SiC (P6_3/mmc) / PBE+D3(BJ) (remark: doubtful) / density of states within about 0.4 eV of the Fermi energy: 0.097 states/eV per atom
wurtzite AlN (P63mc), (10-10) surface, 8.1 Å film / RPBE / calculated VBM–CBM gap: 2.58 eV; vs lab value: bulk AlN (hexagonal, P63mc): band gap = 6.0 eV
(010)-oriented TiHfC2 surface (Pmmn), 6.8 Å film / DFT-PBE / E_surf: 1.64 J/m²
ScAlN2 (P4/mmm), (110) surface, 4.3 Å film / DFT-PBE / ⟨dNN⟩: 2.055 Å / slab thickness between the outermost nuclei: 2.272 Å / shortest interatomic contact: 1.946 Å
(001)-oriented orthorhombic SnTi3 surface, 7.1 Å film / DFT-PBE / density of states within about 0.2 eV of the Fermi energy: 1.873 states/eV per atom
BiSbTe3 (Cm), 2D sheet, 1 layer / DFT (LDA) (remark: doubtful) / ionisation energy: 4.28 eV
Cu2O (Pn-3m), fluorine-on-oxygen substitution, 1 in 8 / DFT (LDA) / a-axis length: 4.219 Å / ⟨d⟩ from the doped site to its 4 NNs: 1.961 Å / relative change in volume per atom: 2.730 %
1T'-MoTe2 / r2SCAN+rVV10 / heat of formation: -0.29 eV/atom; vs lab value: formation enthalpy = -84 kJ/mol (powder, 298.15 K, quoted from O'Hare and Hope)
MoWS4 (P-6m2), neutral antisite tungsten on the molybdenum sublattice, 24-atom cell / PBE+D3(BJ) / average outward relaxation of the first-neighbor shell around the defect: 0.002 Å / max. displacement of host atoms: 0.005 Å
(110)-oriented Ni3Hf2Si4 surface (Cmce), 9.6 Å film / DFT-r2SCAN / E_vac − EF: 4.49 eV
ZrHfN2 (P-6m2), neutral antisite hafnium on the zirconium sublattice, 36-atom cell, from the pure elements / DFT (LDA) (remark: doubtful: it includes the strain energy of another functional's geometry) / energy of formation: -0.01 eV
Zn2HgS2Se (P3m1), aluminum-on-mercury substitution (next to 1 S and 3 Se), 16.7% Al / WC (remark: doubtful) / net spin magnetic moment per cell: 0.000 μB / maximum spin magnetic moment on a single atom: 0.000 μB